tetragonal Cs2 F4 O2 Te1 (space group #139) / DFT-PBEsol / calculated E_gap 3.29 eV
Cu4Cd2Ge2SeSTe6 (space group Cm), +3% biaxial strain in the (001) plane, other dimensions held / DFT-PBEsol / calculated E_gap 0.00 eV
LiScPdGe (space group P4222) / DFT-HSE06 / calculated E_gap 0.00 eV
C3H12GaN (space group R3m), at 8 GPa / HSE06+D3 / calculated E_gap 6.52 eV
hexagonal C1 Cd1 F1 O3 Rb1 (space group #187) / PBEsol+D3(BJ) / calculated E_gap 1.64 eV [observed: optical gap 5.05 eV (powder, diffuse reflectance)]
Cu6SnMoS8 (space group F-43m), +1.8% shear strain between [110] and [001] / GLLB-SC / calculated E_gap 1.50 eV
rhombohedral B1 Ga1 N2 (space group #160) / HSE06@PBE / calculated E_gap 4.14 eV
cubic C4H12Br4FeAs (space group #216), shear strain of +4.5% between the [001] and [110] directions / HSE06+D3 / calculated E_gap 3.17 eV
trigonal Cd5 Mg1 S3 Te3 (space group #156), constrained to the MgZn5S3Te3 lattice / TPSSh / calculated E_gap 0.91 eV
tetragonal Cu1 Mn4 V5 (space group #123), under 9 GPa pressure / optB86b-vdW / calculated E_gap 0.00 eV
Al6Si5 (space group R-3c), +2% uniaxial strain along [0001], other dimensions held / DFT-HSE06 / calculated E_gap 0.91 eV
cubic Nb3Sn / WC / calculated E_gap 0.00 eV [observed: band gap 0 eV (A15, a metal, no gap)]